DFT results

With DFT-PBEsol, we obtain for ScPdIn2 in No. 123 (remark: without LO-TO splitting) a top zone-centre optical mode of 197 cm⁻¹.

Calculations on Ba2CaBi2 in P-3m1 with DFT-r2SCAN yield an average electron effective mass of 0.13 m0.

With DFT-PBEsol, we obtain for ordered In0.25Al0.75N in No. 38 (+1.5% biaxial strain in the (001) plane) a strain-induced change in total energy of 3.493 meV per atom and an average in-plane normal stress (+ tensile, − compressive) of 3.219 GPa.

Calculations on Pb3Cd2S2Se3 in No. 160 with vdW-DF3-opt1 yield a formation enthalpy of -0.57 eV/atom.

In experiments on SrNb2O6 (P21/c), the band gap is 4.18 eV (powder, UV-vis diffuse reflectance absorption edge). With PBE0-1/3, we obtain for SrNb2O6 in No. 55 a theoretical bandgap of 5.73 eV.

With MACE-MPA-0 (machine-learned potential), we obtain for RuAl2 in No. 139 (-1.5% uniaxial strain along [110]) a mean atomic volume of 13.7 A^3/atom.

Calculations on Hf3TaC4 in No. 47 with PET-OMat-S (machine-learned potential) yield a bulk modulus of 250 GPa.

With optB88-vdW, we obtain for IrRhZnAl in No. 216 a mean atomic volume of 13.7 A^3/atom.

With DFT-r2SCAN, we obtain for NbAg4 in I4/m a unit-cell parameter a of 6.415 Å, a length of lattice vector c of 4.193 Å, a density of 10.09 g/cm³, a mean nearest-neighbour distance of 2.860 Å, a shortest Nb nearest-neighbour distance of 2.864 Å and a longest Nb bond length in the first coordination shell of 2.913 Å.

With DFT-HSE06, we obtain for Be2Mg3Se5 in R3m a density of 3.594 g/cm³, a mean nearest-neighbour distance of 2.378 Å, a unit-cell parameter a of 3.957 Å, a length of lattice vector c of 49.67 Å and a mean bond length between the Mg site and its 4 nearest neighbours of 2.522 Å.

Calculations on Mg2ZnN2 in I4/mmm with DFT-r2SCAN yield a unit-cell parameter a of 3.121 Å, a length of lattice vector c of 12.16 Å, a density of 3.983 g/cm³, a mean nearest-neighbour distance of 1.960 Å, a shortest N nearest-neighbour distance of 1.833 Å and a longest N bond length in the first coordination shell of 1.833 Å.

Calculations on PdAg in P-6m2 with DFT (LDA) yield a density of electronic states g(E) within roughly 0.2 eV on either side of the Fermi level of 0.459 states/eV per atom and an average electron speed at the Fermi level of 7.002 10⁵ m/s.

With DFT-PBEsol, we obtain for V4GaC2As in No. 187 (remark: without LO-TO splitting) a top zone-centre optical mode of 693 cm⁻¹.

Calculations on HfTaZrSi6 in No. 3 with DFT-PBEsol yield a resistivity ρ at 300 K of 14.2 micro-ohm cm.

With DFT-PBEsol, we obtain for ordered Hf0.5Ti0.5Mo3 in No. 65 a density of electronic states g(E) within roughly 0.2 eV on either side of the Fermi level of 0.775 states/eV per atom, a modulus of rigidity (Hill average) of 79.96 GPa, a polycrystalline Young's modulus (Hill) of 215.0 GPa, a Poisson's ratio (Hill) of 0.344, an aggregate compressional wave velocity VP of 5.644 km/s and a shear sound speed (polycrystalline) of 2.752 km/s.

With vdW-DF, we obtain for ScRuNiZn in No. 47 (remark: doubtful: it includes the strain energy of another functional's geometry) a formation enthalpy of -0.45 eV/atom.